According to DFT-PBEsol, Ca2 Pd1 Se1 [R-3m, No. 166] has a calculated smallest direct gap of 0.344 eV.
According to DFT (LDA), F4 Pd1 [Fdd2, No. 43] (+2.4% biaxial strain in the (001) plane, other dimensions held) has a calculated smallest direct gap of 0.798 eV.
According to DFT (LDA), MgHfN2 [I41/amd] has a calculated smallest direct gap of 0.696 eV.
At the DD-r2SCANH level, Ba1 I6 K1 Rb1 Sr1 [R3, No. 146] shows a calculated smallest direct gap of 6.597 eV.
At the DFT-HSE06 level, Cd3 S4 Se1 Zn2 [Cm, No. 8] shows a calculated smallest direct gap of 2.262 eV.
According to revPBE0, Mg3HgO4 [P-6m2] has a calculated smallest direct gap of 1.815 eV.
According to DFT (LDA), BaInAs [P3m1] has a calculated smallest direct gap of 0.762 eV.
At the RS-DDH level, Al1 C1 Lu1 O1 [R-3m, No. 166] shows a calculated smallest direct gap of 2.295 eV.
At the LAK level, RbBaBi [P63/mmc] (remark: doubtful: the gap is so narrow that the bands may be crossed or inverted) shows a calculated smallest direct gap of 0.107 eV.
At the PBEsol+D3(BJ) level, wurtzite BeTe (+1.5% biaxial strain in the (11-20) plane, other dimensions held) shows a calculated smallest direct gap of 2.775 eV. Experimentally, unstrained BeTe (F-43m) has a smallest direct gap of 4.1 eV (298 K).
At the AM05 level, RbB3S5 [P1] shows a calculated smallest direct gap of 2.466 eV.
According to DFT-HSE06, Ge3 Pb3 S2 Se2 Te2 [Cm, No. 8] (on the lattice of Sn3Ge3S2Se2Te2) (remark: doubtful: it relaxed to a cell whose proportions differ from the given one's by over 8%) has a calculated smallest direct gap of 1.255 eV.
At the GW (G₀W₀@r2SCAN) level, Al1 Ge1 O3 [P-31m, No. 162] (at 5 GPa) shows a calculated smallest direct gap of 6.657 eV.
At the DFT-HSE06 level, As2 Zn1 [I4122, No. 98] shows a calculated smallest direct gap of 1.521 eV. Measurements on As2 Zn1 (P21/c) find a band gap of 0.9 eV (298 K).
At the rev-vdW-DF2 level, scheelite LuVO4 (at 10 GPa) shows a calculated smallest direct gap of 2.490 eV. Experimentally, LuVO4 (I41/amd) at ambient pressure has a band gap of 3.76 eV (optical absorption).
According to DFT-r2SCAN, Al1 O6 Sb1 Sr2 [I4/m, No. 87] has a calculated smallest direct gap of 3.176 eV.